According to r²SCAN, InGa₄AlSb₆ [No. 156] has a calculated direct band gap of 0.208 eV.
At the r2SCAN+rVV10 level, La₂TeSeHF [No. 44] shows an electron effective mass m* of 0.35 m₀.
According to GGA-PBEsol, HfRh₂Ga [No. 71] has an average volume per atom of 15.1 Å^3/atom.
According to r2SCAN+D3(BJ), Mg₂ZnO₃ [No. 71] has a static ε_r of 12.6.
According to LDA, YGaAl3N5 [Imm2] has a formation energy from the elements of -1.47 eV per atom.
At the GGA-PBEsol level, ordered In₀.₅Al₀.₅Sb [No. 160] (uniaxial strain ε = -0.8% along [112̄0]) shows a strain-induced change in total energy of 0.425 meV per atom and an applied uniaxial stress (σ > 0 for tension) of -0.537 GPa.
According to r²SCAN, ZnAu [R-3m] (4 + 4 superlattice) has a crystal density of 13.54 g cm⁻³, an avg. NN distance r_NN of 2.730 Å, a cell length a of 2.875 Å, a c of 53.93 Å, a mean interatomic distance between gold and its 12 nearest neighbouring atoms of 2.894 Å and a mean interatomic distance between zinc and its 12 nearest neighbouring atoms of 2.776 Å.
At the r²SCAN level, Rh₂CuAl₃ [No. 123] shows an electron-phonon resistivity at 300 K of 6.4 μΩ-cm.
At the HSE12s level, BaAu₂Sn₂ [No. 139] shows an average volume per atom of 26.6 Å^3/atom. When BaAu2Sn2 (P4/nmm) is measured, the volume is 25.76 Å³/atom (273 K, diffraction).
At the LDA level, CuAlCOCl₄ [No. 2] (uniaxial strain ε = -1% along [100]) shows a calculated direct band gap of 3.652 eV.
According to GGA-PBEsol, Ca₂La₄Pd₅Pt [No. 139] has a bulk modulus K of 68 GPa.
At the r2SCANh level, Al₄N₃P [No. 8] shows a calculated electronic band gap of 1.00 eV.
According to r²SCAN, KClF₆ [No. 148] (uniaxial strain ε = +1.5% along [112̄0]) has a strain-induced change in total energy of 0.271 meV per atom and an applied uniaxial stress (σ > 0 for tension) of 0.391 GPa.
According to TPSSh, CsKSb₂STe₂Se [No. 1] (remark: doubtful: it includes the strain energy of another functional's geometry) has an energy of mixing ΔE_mix (reference states: K₂Sb₂STe₂Se and Cs₂Sb₂STe₂Se, both in space group P1) of -8.944 meV per atom.
At the r2SCAN+rVV10 level, Cu₂In₂Sb [No. 164] shows an electronic DOS in a window of about ±0.2 eV centered on the Fermi energy of 0.394 states/eV per atom.
According to PET-OMat-S (machine-learned potential), Cd3ZnS3Te [P3m1] has a formation energy from the elements of -0.57 eV per atom.
According to DD-RSH-CAM+SOC, ZrTiSi2O8 [Immm] has a calculated direct band gap of 4.209 eV.
According to rVV10, WSSe [P3m1] has a calculated electronic band gap of 0.69 eV. When WSSe (P3m1) is measured, the optical gap is 1.84 eV (film, 1 layer, photoluminescence band centre).
According to r²SCAN, ZrPtPd2 [P4/mmm] has a ρλ perpendicular to the c-axis of 40.49 10⁻¹⁶ Ω m² and a (ρλ)_c of 51.10 10⁻¹⁶ Ω m².
According to GGA-PBEsol, Ni3Sn4 [C2/m] (at 10 GPa) has a calculated electronic band gap of 0.00 eV. Measurements on Ni3Sn4 (C2/m) at ambient pressure find a band gap of 0 eV (metallic, no gap).
At the revTPSS level, CaTiPt₂Ge [No. 119] shows an electronic DOS in a window of about ±0.2 eV centered on the Fermi energy of 0.718 states/eV per atom.
At the HSE03 level, Mg2Sc2Cu [I4/mmm] (remark: without LO-TO splitting) shows a highest phonon wavenumber at q = 0 (without LO–TO splitting) of 266 cm⁻¹.
At the r²SCAN level, YAgSn₂S₄ [No. 10] shows a shortest Y–X distance (X in the first shell) of 2.756 Å and a distance from yttrium to the furthest atom in its first coordination sphere of 2.772 Å.
At the MACE-MPA-0 (machine-learned potential) level, AgCd₂GaSe₄ [No. 121] shows a bulk modulus K of 42 GPa.